In experiments on Mo2S3Se (alloy, P63/mmc), the optical gap is 1.79 eV (1 layer, photoluminescence). When Mo2S3Se (space group P-3m1) (+3% biaxial strain in the (0001) plane) is calculated with GFN1-xTB (tight binding) (remark: doubtful: it relaxed to a cell whose proportions differ from the given one's by over 8%), the calculated band gap E<sub>g</sub> is 0.45 eV.
When MnFe<sub>4</sub>Pt<sub>2</sub>Co<sub>3</sub> (space group Pm) is calculated with PBE, the D<sub>calc</sub> is 11.08 g cm⁻³, the average nearest-neighbor distance ⟨d<sub>NN</sub>⟩ is 2.475 Å, the a is 6.489 Å, the cell length b is 2.800 Å, the c-axis length is 7.017 Å and the conventional-cell β is 96.48 deg.
We ran r2SCAN on Mg<sub>14</sub>AgSb (space group P-6m2) (-1% strain applied along the [0001] axis) and found that its density of states N(E) averaged over approximately E<sub>F</sub> ± 0.4 eV is 0.351 states/eV per atom, its strain energy per atom is 0.629 meV atom⁻¹ and its uniaxial stress σ (positive in tension) is -0.862 GPa.
When Co<sub>10</sub>Pd<sub>5</sub>Ni (space group Pm) is calculated with PBEsol, the cell volume per atom is 11.9 Å^3/atom.
We ran LDA on ordered Ba₀.₅Sr₀.₅HfO₃ (space group P4/mmm) (12 GPa) and found that its cell volume per atom is 13.0 Å^3/atom.
We ran HSE06+SOC on AlInCO (space group R3m) (P = 20 GPa) and found that its calculated band gap E<sub>g</sub> is 0.00 eV.
We ran LDA+U on PbBi<sub>2</sub>TiO<sub>6</sub> (space group R3) (+2% (0001) biaxial strain) and found that its cell volume per atom is 14.6 Å^3/atom.
We ran PET-MAD-S 1.6 (machine-learned potential) on Pt8Ge3Si5 (space group Pm) (remark: without LO-TO splitting) and found that its highest phonon wavenumber at q = 0 (without LO–TO splitting) is 370 1/cm.